First-principles data

potassium thallium sulfide KTlS3 [No. 36], +3.38% [001]/[010] shear strain
functional: evGW@r²SCAN
theoretical electronic band gap: 2.41 eV

InGaPAs [P3m1], +1.6% biaxial strain in the (10-10) plane, other dimensions held
functional: DFT (PBEsol)
remark: without LO-TO splitting
highest Γ-point phonon frequency: 338 cm^-1

Si2CN4 [No. 41], +0.75% [001]/[100] shear strain
functional: GW (G0W0 from r²SCAN)
theoretical electronic band gap: 6.86 eV

intermetallic BaZn2Al2 [No. 123]
functional: DFT-LDA
formation energy: -0.23 eV/atom

cesium thallium indium iodide CsTlIn2I4 [No. 10]
functional: DFT (r2SCAN)
cell parameter a: 8.830 angstrom
unit-cell edge length b: 5.089 angstrom
c: 8.846 angstrom
density: 4.757 g/cc
average distance from each atom to its closest neighbor: 3.540 angstrom
β (conventional cell): 109.3 °

In2Ga2P3As [R3m]
functional: PET-OMat-S (machine-learned potential)
remark: without LO-TO splitting
highest Γ-point phonon frequency: 346 cm^-1

nickel disilicide [No. 225], +1.5% equibiaxial strain in (110)
functional: DFT (PBEsol)
remark: without LO-TO splitting
highest Γ-point phonon frequency: 334 cm^-1

tetragonal perovskite SnTiO3
functional: DFT-LDA
theoretical electronic band gap: 0.88 eV
measured: SnTiO3 (R-3): band gap = 1.82 eV (powder, diffuse reflectance)

MgHfCuZn [Imm2]
functional: hybrid DFT (HSE06)
density of states N(E) averaged over approximately EF ± 0.4 eV: 0.316 states/eV per atom

cadmium indium sulfide [No. 87]
functional: WC
theoretical lowest direct bandgap: 1.474 eV
measured: CdIn2S4 (Fd-3m): smallest direct gap = 2.62 eV (300 K, absorption)

VZr2Se2S4 [No. 12]
functional: r²SCAN+D3(BJ)
density of states N(E) averaged over approximately EF ± 0.4 eV: 0.322 states/eV per atom
spin polarization near the Fermi level: 74.60 %
Γ-point frequency of the computational cell's topmost phonon branch: 327.3 cm^-1
largest single-site spin moment (m_max): 1.171 μ_B

Sc2Ge2S7 [No. 12]
functional: DFT (PBEsol)
CBM effective mass: 0.24 m₀

intermetallic CoPt2Ni [No. 10], +1.2% equibiaxial strain in (001)
functional: EAM (force field)
strain energy: 3.845 meV per atom
average in-plane stress (σxx + σyy)/2 (tensile > 0): 3.958 GPa

Y2GeMoO8 [No. 82]
functional: hybrid DFT (HSE06)
average volume per atom: 11.9 Å^3/atom

lanthanum tin nitride LaSnN [No. 129], constrained to the LaSnO lattice
functional: HISS+SOC
density of states N(E) averaged over approximately EF ± 0.2 eV: 0.654 states/eV per atom

HfZrSe3Te [P3m1]
functional: rVV10
remark: without LO-TO splitting
highest Γ-point phonon frequency: 238 cm^-1

SrCaZn2Sn2 [P3m1]
functional: HSE12s
remark: doubtful: it relaxed to a cell whose proportions differ from the given one's by over 8%
average volume per atom: 27.1 Å^3/atom

Ag2SbAlTe4 [No. 82]
functional: r²SCAN+D3(BJ)-ATM
remark: doubtful
mean high-frequency relative permittivity: 10.74
n∞ (orientational average): 3.277

MgAgZn2 [P4/mmm]
functional: vdW-DF-cx
average volume per atom: 16.0 Å^3/atom

intermetallic NbCu2 [No. 191]
functional: PBEsol+DMFT
theoretical electronic band gap: 0.00 eV

Sr2OBr2 [No. 72]
functional: DFT (PBEsol)
mean high-frequency relative permittivity: 3.528
n∞ (orientational average): 1.878

cubic magnesium silicide, +2% equibiaxial strain in (110)
functional: WC
average volume per atom: 21.8 Å^3/atom
measured: unstrained Mg2Si (Fm-3m): volume = 21.34 Å³/atom (diffraction)

In2Ga2TeSeS2 [No. 8]
functional: HSE06+D3(BJ)
hole eff. mass (directional harmonic avg.): 0.299 m₀
VRH shear modulus G: 18.86 GPa
polycrystalline Young's modulus (Hill): 47.48 GPa
Γ-point frequency of the computational cell's topmost phonon branch: 336.1 cm^-1
excess enthalpy over a mechanical mixture of Cm Ga4TeSeS2 and Cm In4TeSeS2: 8.653 meV per atom
Voigt-Reuss-Hill Poisson ratio ν_VRH: 0.259

sodium lithium niobium oxide NaLiNb2O4 [No. 187], SL with (m, n) = (2, 2)
functional: DFT (PBEsol)
CBM effective mass: 1.39 m₀